Task: estimate the MACE-MPA-0 (machine-learned potential) result for rock-salt LaS (Fm-3m) (at the lattice parameters of ThS).
Answer: VRH shear modulus G 47.25 GPa, E_Hill 124.6 GPa, elastic stiffness c11 265.4 GPa, elastic stiffness c12 38.46 GPa, elastic stiffness c44 23.81 GPa and Poisson's ratio (Hill) 0.318

Q: What does PBEsol+DMFT give for ordered MoIn0.5Ga0.5O4 (Imm2) (shear strain of +4.5% between the [001] and [010] directions)?
A: The maximum dynamically screened moment of a d shell in the paramagnetic state is 1.381 μB and the max. instantaneous d moment is 1.965 μB.

Q: What does rev-vdW-DF2 give for Bi2Te3 (C2/m)?
A: The V/N is 34 Å³ per atom.
Measurements on Bi2Te3 (R-3m) find a volume of 33.95 Å³/atom (diffraction).

Q: What does PET-OMAD-S (machine-learned potential) give for KMgBiI6 (P312) ((0001) biaxial strain, ε = +0.5%)?
A: The V/N is 43 Å³ per atom.

Q: What does PET-MAD-S 1.6 (machine-learned potential) give for ordered RuNi3Si1.5Ge0.5 (Pm) ((100) biaxial strain, ε = -0.5%)?
A: The strain-induced change in total energy is 0.340 meV atom⁻¹ and the half-trace of the in-plane stress tensor (compression negative) is -0.926 GPa.

Q: What does LDA give for Ba2SrInO (P4/mmm)?
A: The N(E) within ~0.2 eV of EF is 0.660 states/eV per atom, the VRH shear modulus G is 25.06 GPa, the E_Hill is 63.30 GPa, the elastic stiffness c11 is 75.75 GPa, the elastic stiffness c12 is 18.38 GPa and the elastic stiffness c13 is 33.98 GPa.

Q: What does PBEsol give for Rh2CoNiAl4 (P4/mmm)?
A: The V/N is 12 Å³ per atom.

Task: estimate the HSE06 result for BaCu4P2 (R-3m) ((0001) biaxial strain, ε = -1%).
Answer: calculated band-gap energy 0.0 eV

Task: estimate the PET-OMAD-S (machine-learned potential) result for Sc3Pd2Al4 (P-6) (at the lattice parameters of Sc3Pd2In4).
Answer: VRH shear modulus G 34.47 GPa, E_Hill 85.48 GPa, elastic stiffness c11 99.90 GPa, elastic stiffness c12 26.08 GPa, elastic stiffness c13 44.44 GPa and elastic stiffness c33 66.21 GPa

Q: What does MACE-MPA-0 (machine-learned potential) give for LiAgAl2Se4 (I-4) (at the lattice parameters of LiAgGa2Se4)?
A: The elastic stiffness c44 is 24.98 GPa, the Poisson's ratio (Hill) is 0.303, the longitudinal acoustic velocity (polycrystalline average) is 3.927 km/s, the aggregate shear-wave velocity VS is 2.087 km/s and the ΘD (elastic) is 237.4 K.

Task: estimate the r2SCAN result for Sc4CoCu3 (P4/mmm).
Answer: V/N 17 Å³ per atom

Q: What does PBEsol give for Ti2Nb2Si3 (R-3m)?
A: The formation energy from the elements is -0.3 eV atom⁻¹.

Task: estimate the r2SCAN result for Ir2Ga5 (C2/c) (-2% uniaxial strain along [010]).
Answer: V/N 16 Å³ per atom

Task: estimate the r2SCAN result for Sn5S2SeTe2 (R-3m).
Answer: V/N 28 Å³ per atom

Task: estimate the PBEsol result for NbCd3 (Pm-3m).
Answer: N(E) within ~0.2 eV of EF 0.425 states/eV per atom, average electron speed at the Fermi level 4.758 10⁵ m/s, VRH shear modulus G 55.50 GPa, E_Hill 142.9 GPa, elastic stiffness c11 162.1 GPa and elastic stiffness c12 86.72 GPa

Q: What does PBEsol+D3(BJ) give for SrHg2InBi (C2/m)?
A: The calculated band-gap energy is 0.0 eV.